Crystal  Symmetry  Case  Theory  Remark  Calculated band gap [eV]  experiment
RuMoNbC  P6̄m2  -  HSE  -  0.00  -
BaCuSn  P-6m2  -  HSE  -  0.00  -
ordered Hf₀.₂Zr₀.₈S₂  C2/m  -  optB86b-vdW  -  0.89  -
ordered Zr₀.₅Ti₀.₅B₂  P6/mmm  2/2 superlattice  HISS  -  0.00  -
Y2In2AlN5  R-3m  +3% shear strain between [0001] and [11-20]  HISS  -  3.00  -
InRuBa₂O₆  Fm3̄m  +1% (111) biaxial strain  DFT-LDA  not the ground state; doubtful: the gap is so narrow that the bands may be crossed or inverted  0.09  -
CdLiPTe₄  I4̄  -2.4% uniaxial deformation along [110]  r²SCAN  -  0.87  -
Cu₂Se  Pn3̄m  -  DFT-LDA  -  1.63  Cu2Se (phase not stated): band gap 1.2 eV (possibly direct)
ordered SnS₀.₅Se₀.₅Te  P3m1  -2% (0001) biaxial strain  HSEsol  -  0.00  -
InSe  Pnnm  -  HSEsol  -  0.80  InSe (phase not stated): band gap 1.26 eV (bulk)
CdZnSn2Bi4  I-4  at 4.5 GPa  r²SCAN  -  0.00  -
MoY₃O₆  R3̄  -  HSE  -  3.02  -
Au  -  +1.5% (111) biaxial strain  DFT-LDA  -  0.00  unstrained Au (Fm-3m): band gap 0 eV (a metal, no gap)
ordered In₀.₅Al₀.₂₅Ga₀.₂₅P₀.₅Sb₀.₅  Pm  -  r2SCAN+D4  -  0.45  -
Cu2Sb-type MnAlGe  P4/nmm  -1% uniaxial strain along [001]  PBEsol+SOC  -  0.00  unstrained MnAlGe (P4/nmm): band gap 0 eV (metallic, no gap)
SrAs₂SeS₃  P1  -  AM05  -  1.31  -
Zn₂Mg₄S₄TeSe  Cm  -  M06-HF  -  7.87  -
InB4N5  Imm2  at 1.5 GPa  HSE  -  3.12  -
CaF₂  Fm3̄m  -  sX-LDA  -  9.37  band gap 12.0 eV (298 K)
PdTaS₂  R3̄m  -  HSE  -  0.00  -
In₂Mg₃AgLa  P4̄m2  -  r2SCAN+SOC  -  0.00  -
cyclohexaselenium (Se)  -  pressurized to 6 GPa  rVV10  -  0.51  Se (rhombohedral (Se6 rings), R-3) at ambient pressure: band gap 1.9 eV
Bi₂In₃Y₃O₁₄  C2  -  HSE  -  2.42  -
BaCa3Ge8  R32  -  HISS  -  0.00  -